Calculated properties

| crystal | symmetry | case | method | remark | result | expt. |
|---|---|---|---|---|---|---|
| cubic Na$_{2}$S | - | +2% biaxial strain in the (001) plane | r2SCAN+D4 | - | atomic volume 23.2 A^3/atom | unstrained Na2S (Fm-3m): volume = 23.39 Å³/atom (diffraction) |
| rutile SnO2 | P42/mnm | started as Pnnm | BLYP | - | ΔE$_{f}$ -1.64 eV atom⁻¹ | formation enthalpy = -580.7 kJ/mol, or -2.006 eV/atom (tetragonal, 298 K) |
| 2H-ZnS | - | - | PBE | - | electron effective mass m* 0.17 m0 | electron mass = 0.28 m_e (experimental value quoted from Madelung's 1992 compilation) |
| NbMoCN | P3m1 | - | PBEsol | - | C$_{13}$ 161.7 GPa; C$_{33}$ 817.5 GPa; C$_{44}$ 243.6 GPa; polarization-averaged intraband plasma energy 2.562 eV; in-plane Drude plasma frequency 2.748 eV; Drude plasma energy ħω_p along the c axis 2.145 eV | - |
| MgGeN$_{2}$ | R-3m | - | PW91 | - | m$_{h}$* (harmonic average over directions) 0.706 m0 | - |
| NiAgIr$_{2}$ | P4/mmm | - | PBEsol | doubtful | avg. Fermi velocity v$_{F}$ 3.034 10⁵ m/s | - |
| rock-salt LaP | Fm-3m | at 4 GPa | WC+SOC | - | average DOS within approximately ±0.2 eV of the Fermi level 0.129 states/eV per atom | - |
| Hf$_{2}$ZrCN$_{2}$ | P3m1 | - | PET-OMat-S (machine-learned potential) | - | isotropic shear modulus μ (Hill approximation) 151.5 GPa; aggregate Young's modulus Y (VRH) 372.8 GPa; C$_{11}$ 431.3 GPa; C$_{12}$ 126.7 GPa; C$_{13}$ 139.9 GPa; C$_{33}$ 398.9 GPa | - |